Simulation summary

| Crystal | Symmetry | Case | lab value | Functional | Remark | Result |
|---|---|---|---|---|---|---|
| Ni2FeAl | Fm-3m | - | - | r²SCAN | - | net magnetic moment 1.0 μB/atom |
| Ge2PbS3 | P-3m1 | - | - | WC | - | volume 21 Å³/atom |
| Cu2B2SSe3 | Pc | - | - | M06-SX | - | computed band gap 2.6 eV |
| Pb3ZrTiSnO9 | Cm | -1.5% biaxial strain in the (010) plane | - | mBJ | - | computed smallest direct gap 3.668 eV |
| Zn4PbGeO8 | C2/m | - | - | SevenNet-l3i5+D3(BJ) (machine-learned potential) | without LO-TO splitting | highest zone-center phonon frequency 607 cm-1 |
| ZnN2O6 | Pa-3 | -2.4% [110] uniaxial strain | - | PBEsol | - | density 3.012 g/cm³; mean distance to the nearest neighbour 1.351 Å; shortest distance from O to its first shell of neighbours 1.256 Å; longest distance from O to its first shell of neighbours 1.260 Å; mean transverse strain 0.824 % |
| ZnSe | R3m | - | ZnSe (F-43m): volume = 22.76 Å³/atom (diffraction) | Stillinger-Weber (force field) | - | volume 23 Å³/atom |
| Ni2Ag2Sn3 | Amm2 | - | - | PET-OMat-S (machine-learned potential) | - | bulk modulus 75 GPa |
| Cd4Mg3S6Se | R3m | - | - | PET-OMat-S+D3(BJ) (machine-learned potential) | - | lowest optical phonon at the zone centre (negative if imaginary) 21.72 cm⁻¹ |
| Sr2CaSn3O9 | Pm | - | - | PBEsol | - | formation energy -2.3 eV/atom |
| InSnBi | Pnma | - | - | OFR2 | - | density of states within about 0.4 eV of the Fermi level 0.542 states/eV per atom |
| NbMoF6 | Fm-3m | - | - | PBEsol | - | formation energy -2.4 eV/atom |
| rocksalt HgSe | - | 4.5 GPa | HgSe (F-43m) at ambient pressure: band gap = 0.0 eV (zero-gap material) | mBEEF | - | computed band gap 0.0 eV |
| V3As2 | P4/m | -1.5% biaxial strain in the (110) plane | - | PBEsol | - | net magnetic moment 0.1 μB/atom |
| Mg2Al2ZnS6 | C2/m | - | - | r²SCAN | - | formation energy -1.3 eV/atom |
| CsZnCdBO3Cl2 | R3 | 1.5 GPa | - | DD-r²SCANH | - | computed band gap 7.1 eV |
| NICl6 | P-42_1m | - | - | r²SCAN+D3(BJ) | doubtful | hole mass (harmonic mean over directions) 3.301 m_e |
| SrMnNiGa2 | C2 | - | - | HISS | - | density of states within about 0.4 eV of the Fermi level 0.359 states/eV per atom; spin polarisation near the Fermi level 7.33 %; largest spin moment on one atom 4.085 μB |
| GaBN2 | P-4m2 | - | - | optB88-vdW | - | computed band gap 3.3 eV |
| B11 TiAu | - | +1% isotropic strain within the (001) plane | unstrained TiAu (P4/nmm): a = 3.335, c = 6.028 Å | r²SCAN | - | lattice constant a 3.361 Å; lattice constant c 6.019 Å; density 11.96 g/cm³; mean distance to the nearest neighbour 2.732 Å; shortest distance from Ti to its first shell of neighbours 2.732 Å; longest distance from Ti to its first shell of neighbours 3.361 Å |
| BaGd2Se3 | C2/m | +1.6% biaxial strain in the (100) plane, other dimensions held | - | MACE-MPA-0 (machine-learned potential) | - | energy relative to the unstrained cell 5.899 meV/atom; mean in-plane stress, positive in tension 2.011 GPa |
| TlPdF3 | Pm-3m | - | a = 4.3 Å (perovskite), density = 7.67 g/cm³ (perovskite, X-ray) | r²SCAN | - | lattice constant a 4.273 Å; density 7.826 g/cm³; mean distance to the nearest neighbour 2.314 Å |
| CSe2 | P42/mnm | - | - | HSEsol | - | computed band gap 3.1 eV |
| MnC4N6 | P4_2/mnm | - | - | SCAN+rVV10 | not the ground state; doubtful | hole mass (harmonic mean over directions) 5.921 m_e |